Calculated properties

Within GGA-PBE, a rock-salt lithium chloride(110) slab (thickness t = 14.3 Å) is found to have an ionization energy of 6.76 eV.
A 2D slab of NbHfS₄ in P2/m, #10 (number of layers: 1) was studied in PBE+D3(BJ), where its formation energy per atom equals -1.28 eV per atom.
Within LAK, a sheet of Hf4ZrSe10 in C2/m (1 layer) is found to have an ionization energy of 5.96 eV.
Within GGA-PBEsol, Ni₉PtMn₂ in Cmmm, #65 is found to have an average volume per atom of 11.1 Å³ per atom.
Within optB88-vdW, a sheet of CdSiSeTe2 in R3m (1 layer) is found to have a density of states within about 0.2 eV of the Fermi energy of 0.417 states/eV per atom.
a PdPtFe₂(110) slab in Pmmm, #47 (thickness t = 4.3 Å) was studied in WC, where its work function equals 4.87 eV.
a GaInN₂(010) slab in Pmc2₁, #26 (thickness t = 11.8 Å) was studied in DFT-LDA, where its computed E_g (direct) equals 0.461 eV. Measurements on In0.5Ga0.5N (alloy, wurtzite, P63mc) find a band gap of 1.75 eV (film, 295 K, optical absorption).
MoTiS₄ in P6̄m2, #187 was studied in DFT-LDA (remark: doubtful), where its density of states within about 0.4 eV of the Fermi energy equals 0.222 states/eV per atom.
Ga substituting for Sn (site 3 of 6) in Sn6C5Ge in P3m1 (5.56% Ga) was studied in r2SCAN+rVV10, where its a-axis length equals 3.620 angstrom, its lattice parameter c equals 18.37 angstrom, its mean distance between the dopant and its 3 nearest neighbours equals 2.072 angstrom and its ΔV/V (per-atom volumes) equals -1.593 %.
Within SevenNet-0 (machine-learned potential), RuNi in P4/mmm is found to have a formation energy per atom of 0.14 eV per atom.
Within optB88-vdW, a 2D slab of CdI2-type hafnium diselenide (4 layers thick) is found to have an ionization energy of 5.84 eV.
Within GGA-PBE, a SnPb₄S₅(100) slab in I4/mmm, #139 (thickness t = 8.5 Å) is found to have a surface formation energy of 0.22 J m⁻².
A (001)-oriented slab of Al₃Ag₂ (~10 Å thick, indexed on the ordered crystal's axes) was studied in r²SCAN (remark: doubtful), where its density of states within about 0.2 eV of the Fermi energy equals 0.384 states/eV per atom.
Within WC, a nickel(001) slab in Fm3̄m, #225 (thickness t = 10.6 Å) (remark: doubtful: it includes the strain energy of another functional's geometry) is found to have a surface formation energy of 2.59 J m⁻². In experiments on Ni (Fm-3m), the mean surface energy is 2.28 J/m² (solid-vapor surface).
a GaAl₂B₃N₃P₃(101̄0) slab in P31m, #157 (thickness t = 4.8 Å) was studied in PW91, where its electron affinity equals 3.98 eV.
Within GGA-PBEsol, a (110) film of FeCo (about 8 Å thick) is found to have a magnetic moment of 2.24 μB/atom.